Simulation summary

Compound & Symmetry & Case & Functional & Remark & Calculated bandgap [eV] & experimental value \\
\hline
ilmenite MgSnO$_3$ & - & uniaxially strained by +1.5% along [0001], zero transverse strain & DFT (PBEsol) & - & 2.65 & MgSnO3 (phase not stated): optical gap = 3.38 eV (film, direct allowed, spray-deposited from 1:1 Mg:Sn solution, annealed at 500 C, Tauc plot) \\
SnWS$_4$ & #187 & - & hybrid DFT (HSE06) & doubtful: the step to a band edge, which was taken from another method's bands, may not hold here & 0.53 & - \\
FeCo$_3$PdNi$_3$ & #115 & uniaxially strained by +2.4% along [001], zero transverse strain & PW91 & - & 0.00 & - \\
FeTaSe$_2$Te$_2$ & #187 & - & revPBE & - & 0.00 & - \\
ordered Mg$_{0.5}$Cd$_{0.5}$Te & #160 & - & HSE06@PBE & - & 2.10 & - \\
TiMoRu$_2$N$_2$ & #99 & - & DFT (r2SCAN) & - & 0.00 & - \\
GeSi$_2$N$_4$ & #122 & - & HSE06@PBE & - & 4.60 & - \\
hcp Mg & #194 & under biaxial strain of -0.8% in the (11$\bar{2}$0) plane & vdW-DF-cx & - & 0.00 & unstrained Mg (P63/mmc): band gap = 0 eV (a metal, no gap) \\
ZrSnS$_4$ & - & nanosheet & hybrid DFT (HSE06) & - & 1.18 & - \\
ordered Hf$_{0.25}$Ti$_{0.75}$O$_2$ & #3 & under biaxial strain of +2.25% in the (001) plane & GFN1-xTB (tight binding) & - & 1.86 & - \\
ZrP$_2$ & #62 & uniaxial strain ∥ [010]: +3% & DFT (r2SCAN) & - & 0.00 & - \\
AlBN$_2$ & #8 & biaxially strained by +1% in the (001) plane, cell otherwise fixed & HSE06@PBE & - & 3.73 & - \\
Pb$_2$NiMoO$_6$ & #225 & - & HSEsol & - & 2.65 & - \\
PtPdCo$_4$ & #166 & - & WC & - & 0.00 & - \\
HfWO$_5$ & #31 & - & DFT (r2SCAN) & - & 1.25 & - \\
O3-NaRhO$_2$ & - & biaxially strained by +1.5% in the (0001) plane, cell otherwise fixed & DFT (PBE) & - & 1.14 & unstrained NaRhO2 (R-3m): band gap = 1.8 eV (298 K, UV-vis diffuse reflectance) \\
WVSeTe$_3$ & #156 & cell parameters taken from WMoSeTe$_3$ & DFT-LDA & - & 0.00 & - \\
rhombohedral LiCuTa2O6 & R3, rhombohedral & - & DFT (r2SCAN) & - & 1.25 & - \\
sidorenkite (Na$_3$MnCPO$_7$) & - & uniaxial strain ∥ [001]: +2% & PBE0 & - & 5.15 & - \\
ordered In$_{0.75}$Ga$_{1.25}$NAs & #156 & uniaxial strain ∥ [1$\bar{1}$00]: -1.5% & DFT (PBE) & - & 0.00 & - \\
HfTiCN & R3m & - & DFT (PBEsol) & - & 0.00 & - \\
K$_4$ZnP$_2$ & #166 & - & HSE06@PBE & - & 1.55 & - \\
Al3PAs2 & P3m1 & - & GW (G0W0@PBE) & - & 2.06 & - \\
kyawthuite (BiSbO$_4$) & - & biaxially strained by +2% in the (001) plane, cell otherwise fixed & HSE06@PBE & doubtful: the k-points may have missed a band edge, or a crossing of bands & 4.00 & - \\
In2SeS & P-3m1 & - & GW (G0W0@PBE) & - & 1.16 & - \\
Ru$_3$Ir & #25 & under biaxial strain of +3% in the (001) plane & revTPSS & - & 0.00 & - \\
SrSnHf2O6 & P4/mmm & - & HSE06@PBE & - & 4.16 & - \\
CsHg$_4$As$_3$ & #123 & cell parameters taken from CsCd$_4$As$_3$ & DFT-LDA & - & 0.00 & - \\
Si$_3$Ge$_2$Sn & #44 & under biaxial strain of +1% in the (001) plane & GW (G0W0@PBE) & - & 0.63 & - \\
TlInN2 & P3m1 & - & PBEsol+D3(BJ) & - & 0.00 & - \\
Lu$_2$Ni$_{12}$P$_7$ & #174 & biaxially strained by +4.5% in the (0001) plane, cell otherwise fixed & optB88-vdW & - & 0.00 & - \\
AlGa$_2$N$_3$ & #156 & - & hybrid DFT (HSE06) & - & 3.43 & AlGa2N3 (alloy, P63mc): band gap = 4.09 eV (film, photoluminescence peak) \\